DFT results

crystal	space group	system	functional	remark	result	measured
Co3Ni2Si10	P-1	Au replacing Ni (Au_Ni), 1/4 substitution	DFT (PBE)	-	substitution energy 2.14 eV	-
MoSTe3W	Pm	-	GLLB-SC	-	CBM effective mass 0.63 m_0	-
HfNi3	R-3m	(0001) facet, 6.3-Å-thick slab	DFT (PBEsol)	-	E_surf 2.44 J m⁻²	-
GeSeSn2Te2	P3m1	neutral vacancy on the Sn sublattice (V_Sn) (next to 6 Te), 24-atom simulation cell	WC	-	calculated largest eigenvalue gap in the neighborhood of the Fermi level 0.435 eV; calculated gap between the highest occupied and lowest unoccupied levels 0.000 eV	-
CNb2	P-3m1	(11-20) facet, 7.8-Å-thick slab	DFT (PBE)	-	mean nearest-neighbor separation 2.122 Å; distance between the top and bottom atomic planes of the slab 6.101 Å; shortest interatomic distance 2.085 Å	-
AgAl	R-3m	(10-10) facet, 6.7-Å-thick slab	RPBE	doubtful: it includes the strain energy of another functional's geometry	E_surf 0.59 J m⁻²	-
CrS2Ti	P-3m1	-	DFT (PBE)	-	magnetic moment 0.76 μB/atom	-
Mo2CoS4	C2/m	-	MACE-MPA-0 (machine-learned potential)	-	atomic volume 15.3 Å³/atom	volume = 15.82 Å³/atom (diffraction)